DFT results

DFT-LDA gives Cs1 F6 Ga1 Sn1 [No. 1] (-3.6% strain along the [001] axis, no transverse cell relaxation) a theoretical Eg (direct) of 4.644 eV.
r2SCAN+D3(BJ) predicts that Br2 Hg1 O2 Sr2 [No. 12] has a theoretical Eg (direct) of 4.216 eV.
HSE06+D3(BJ) gives Hf3PtSe8 [P-3m1] (+1.6% biaxial strain in the (0001) plane) a theoretical Eg (direct) of 1.382 eV, a strain energy of 5.945 meV/atom and an avg. in-plane stress (+ = tension) of 2.540 GPa.
vdW-DF3-opt2 predicts that C3 Ge1 Si4 [No. 121] has a theoretical Eg (direct) of 0.169 eV.
When PbO (P4/nmm) is measured, the smallest direct gap is 2.84 eV (300 K, optical absorption). DFT (r2SCAN) gives PbO [P42/mnm] (remark: doubtful: the gap is so narrow that the bands may be crossed or inverted) a theoretical Eg (direct) of 0.095 eV.
DD-PBE0 gives Ag1 In1 O8 Se2 [No. 12] a theoretical Eg (direct) of 4.335 eV.
hybrid DFT (HSE06) gives Pb4Cd2SnTe7 [R3m] a theoretical Eg (direct) of 0.924 eV.
HISS gives Ca2Pb3O8 [C2/m] (at 15 GPa) a theoretical Eg (direct) of 3.781 eV.
hybrid DFT (HSE06) gives Al2 As4 Ba2 Sr1 [No. 12] a theoretical Eg (direct) of 0.906 eV.
HISS+SOC predicts that Al2 As2 In3 P3 [No. 44] has a theoretical Eg (direct) of 1.903 eV.
MS1 predicts that Ba2 Ca1 O3 S3 Zn3 [No. 146] (-3% biaxial strain parallel to (0001)) has a theoretical Eg (direct) of 3.224 eV.
GW (G0W0@HSE06) predicts that Au2 K1 Na1 Se2 [No. 38] has a theoretical Eg (direct) of 3.302 eV.